Computed values

TaW₄Mo₅ (space group P4/mmm) by MACE-MPA-0 (machine-learned potential) -> shear modulus (Hill average) 131.6 GPa, Young's modulus (Hill average) 349.0 GPa, elastic constant C11 562.9 GPa, elastic constant C12 216.7 GPa, elastic constant C13 219.6 GPa, elastic constant C33 565.9 GPa
Sr₅CaAl₄ (space group P4/mmm) by vdW-DF-cx -> density of states within about 0.2 eV of the Fermi level 0.781 states/eV per atom
Mg3IrAu2 (space group P4/mmm) by LAK (remark: doubtful: it includes the strain energy of another functional's geometry) -> formation energy -0.50 eV per atom
Ba3LaAg4 (space group P4/mmm) by PET-OMat-S (machine-learned potential) -> shear modulus (Hill average) 10.42 GPa, Young's modulus (Hill average) 27.61 GPa, elastic constant C11 39.47 GPa, elastic constant C12 20.35 GPa, elastic constant C13 19.60 GPa, elastic constant C33 38.51 GPa
ZrCoGe (space group Pnma), +1% biaxial strain in the (001) plane, other dimensions held by HSE -> density of states within about 0.4 eV of the Fermi level 0.460 states/eV per atom, energy relative to the unstrained cell 3.511 meV/atom, mean in-plane stress, positive in tension 3.648 GPa
Pb₃Se₄ (space group C2/m) by GGA-PBEsol -> formation energy -0.30 eV per atom
Cd₂HfTiO₆ (space group R3), -1.5% uniaxial strain along [0001] by DSH -> calculated band gap 5.47 eV
UCu₂Si₂ (space group P4/nmm) by optB88-vdW -> calculated band gap 0.00 eV; vs measured: UCu2Si2 (I4/mmm): band gap 0 eV (a metal, no gap)
TiPd₂Al (space group P6₃/mmc) by PET-OMAD-S (machine-learned potential) -> shear modulus (Hill average) 48.78 GPa, Young's modulus (Hill average) 132.5 GPa, elastic constant C11 241.4 GPa, elastic constant C12 117.9 GPa, elastic constant C13 104.5 GPa, elastic constant C33 269.1 GPa
Ba₂LiAg₃Sn₄ (space group P4̄m2) by PET-OMat-S (machine-learned potential) -> lowest optical phonon at the zone centre (negative if imaginary) 33.65 cm⁻¹
MoPt₂Se₄STe (space group Cm) by r²SCAN -> calculated band gap 0.00 eV
GaAl₂N₃ (space group Amm2), on the lattice of InAl2N3 by mBJ -> calculated band gap 2.68 eV; vs measured: GaAl2N3 (alloy, P63mc): band gap 4.87 eV (film, optical transmittance and reflectance)
PtSbSe (space group P3m1) by MS-PBEl -> density of states within about 0.2 eV of the Fermi level 0.440 states/eV per atom, mean Fermi velocity 7.151 10⁵ m/s, energy relative to the P213 structure 70.14 meV/atom
Mg₅NiIn (space group P4/mmm), -0.75% biaxial strain in the (001) plane by r²SCAN (remark: doubtful) -> energy relative to the unstrained cell 0.666 meV/atom
lead iron tantalate (space group Pmm2), +2% uniaxial strain along [001] by PBEsol+DMFT (remark: not the ground state) -> largest lasting moment of a d shell in the paramagnet 4.678 μB, largest instantaneous moment of a d shell 4.707 μB
H2Cd2O3 (space group P-3m1) by r²SCAN+D3(BJ) -> volume 10.9 Å³ per atom